| crystal | space group | case | theory | remark | result | measured |
|---|---|---|---|---|---|---|
| PtAl | P4/nmm, #129 | - | DFT (r2SCAN) | - | mean atomic volume 15 Å3/atom | - |
| TaNbRu | Fmmm | - | SevenNet-l3i5 (machine-learned potential) | without LO-TO splitting | highest optical phonon frequency at Γ 218 cm⁻¹ | - |
| Sr₂IrGe | R3m, #160 | constrained to the Sr₂NiGe lattice | DFT (r2SCAN) | - | density of states within about 0.2 eV of the Fermi energy 0.781 states/eV per atom; Fermi velocity averaged over the Fermi surface 4.234 10⁵ m/s; direction-averaged Drude plasma frequency 4.253 eV; ħω_p,ab 4.959 eV; direction-averaged ρλ 15.92 10⁻¹⁶ Ω m²; product of resistivity and electron mean free path in the ab plane 12.08 10⁻¹⁶ Ω m² | - |
| TiSe₂ | Pnma, #62 | - | hybrid DFT (HSE06) | doubtful: it relaxed to a cell whose proportions differ from the given one's by over 8% | theoretical energy band gap 0.4 eV | TiSe2 (1T, normal state (1x1x1), P-3m1): band gap = 0.07 eV (300 K, earlier equilibrium experiments) |
| Zr₄AsN₂S | P-6m2, #187 | - | DFT (PBEsol) | - | theoretical energy band gap 0.0 eV | - |
| GaAl₃PAs₃ | Amm2, #38 | biaxially strained by +3% in the (001) plane | DFT (r2SCAN) | - | min. optical phonon freq. at Γ (imag. as negative) 76.06 cm⁻¹; orientation-averaged phonon thermal conductivity at room temperature 40.88 W/m-K; average lattice thermal conductivity of the isotopically pure crystal at room temperature 41.52 W/m-K | - |
| PdNi₂Al | P4/mmm, #123 | at p = 5 GPa | DFT (r2SCAN) | - | a-axis length 3.592 angstrom; lattice parameter c 3.692 angstrom; mass density 8.742 g cm⁻³; mean nearest-neighbour distance 2.540 angstrom; shortest Pd nearest-neighbour distance 2.540 angstrom; maximum first-shell bond length around palladium 2.576 angstrom | - |
| Sc₂HfInC | P4/mmm, #123 | - | OFR2 | - | mean atomic volume 18 Å3/atom | - |
| ordered Hf₀.₅Zr₁.₅Au | P4mm, #99 | - | DFT (r2SCAN) | - | heat of formation -0.5 eV atom⁻¹ | - |
| Hf3Ti2SSe9 | P3m1 | - | r²SCAN+rVV10+SOC | - | mean atomic volume 24 Å3/atom | - |
| HfTaNb₂N₄ | P4mm, #99 | - | rVV10 | - | density of states within about 0.2 eV of the Fermi energy 0.424 states/eV per atom | - |
| TaPtCu₄ | F-43m, #216 | - | DFT (PBEsol) | - | direction-averaged Drude plasma frequency 3.925 eV; direction-averaged ρλ 11.33 10⁻¹⁶ Ω m²; ν_H 0.305; polycrystalline longitudinal sound velocity 5.072 km/s; transverse wave speed c_T in a polycrystalline solid 2.684 km/s; Debye temperature derived from elastic moduli 383.8 K | - |